rhombohedral CaHf(BO3)2 in R-3 / hybrid DFT (HSE06) / volume 11 Å³ per atom
rhombohedral CdAlSbSe in R3m / HSE06+D3 / volume 28 Å³ per atom
monoclinic La8Ga24Al4C in C2/m, without spin polarization / DFT (r2SCAN) / volume 20 Å³ per atom
cubic Tb32ZnPo31 in Pm-3m / r2SCAN+rVV10 / volume 31 Å³ per atom
TaZn3 in Pm-3m / DFT (r2SCAN) / volume 15 Å³ per atom
Ti4AlCO2 in P63/mmc / DFT (r2SCAN) / volume 11 Å³ per atom
orthorhombic Ag3PS4 in Pmn21 / r2SCANh / volume 22 Å³ per atom [experiment: volume = 21.32 Å³/atom (diffraction)]
tetragonal Ti3TaIn2 in P4/mmm / r2SCAN+rVV10 / volume 18 Å³ per atom
rhombohedral Rb2Sr(SeO3)2 in R-3m / r2SCAN+rVV10 / volume 18 Å³ per atom
TiV2GeN in Cmcm, no spin / DFT (r2SCAN) / volume 12 Å³ per atom
monoclinic SbO(PO4) in C2/c / hybrid DFT (HSE06) / volume 13 Å³ per atom [experiment: volume = 12.35 Å³/atom (diffraction)]
monoclinic Ta2NbSe2S4 in Cm / vdW-DF3-opt2 / volume 20 Å³ per atom
Na8Tl7Ni8FeF48 in P312 / hybrid DFT (HSE06) / volume 14 Å³ per atom
monoclinic Ca7MgV8O16 in C2/m / hybrid DFT (HSE06) / volume 11 Å³ per atom
trigonal Sc35FeSb18P18 in P3m1 / DFT (r2SCAN) / volume 22 Å³ per atom
orthorhombic GdNiZn in Pnma / DFT (r2SCAN) / volume 18 Å³ per atom
NaCN2H in Pbcm / PBE0 / volume 12 Å³ per atom [experiment: volume = 11.86 Å³/atom (diffraction)]
monoclinic BaZr(AsO4)2 in C2/m / hybrid DFT (HSE06) / volume 16 Å³ per atom
orthorhombic NbCu in Pmmn / r2SCAN+rVV10 / volume 15 Å³ per atom
orthorhombic ordered CdSe0.8S0.2 in Imm2 / r2SCAN+rVV10 / volume 28 Å³ per atom
fingerite (Cu11V6O26) / r2SCAN+U / volume 11 Å³ per atom [experiment: volume = 11.49 Å³/atom (diffraction)]
rhombohedral NaYSe2 in R-3m / r2SCAN+rVV10 / volume 25 Å³ per atom
orthorhombic Hf2BN in Cmcm / DFT-PBEsol / volume 12 Å³ per atom
orthorhombic Ag2SnTe2S in Cmc21 / DFT (r2SCAN) / volume 30 Å³ per atom
orthorhombic Mn3Os13 in Amm2 / DFT (r2SCAN) / volume 14 Å³ per atom
cupromolybdite (Cu3Mo2O9) / DFT (r2SCAN) / volume 14 Å³ per atom [experiment: volume = 13.74 Å³/atom (diffraction)]
orthorhombic RaB2O4 in Pbcn / DFT (r2SCAN) / volume 15 Å³ per atom
tetragonal RuNb7Si8O32 in I-42m / DFT (r2SCAN) / volume 11 Å³ per atom
hexagonal Ag2Ga in P-62m / DFT (r2SCAN) / volume 17 Å³ per atom
triclinic Li2C2H2N10·3H2O in P-1 / r2SCAN+D4 / volume 9 Å³ per atom [experiment: volume = 9.37 Å³/atom (100 K, diffraction)]
Co2AlO4 in Imma / r2SCAN+U / volume 9 Å³ per atom
Ce2Ni3Si5 in Ibam / DFT (r2SCAN) / volume 16 Å³ per atom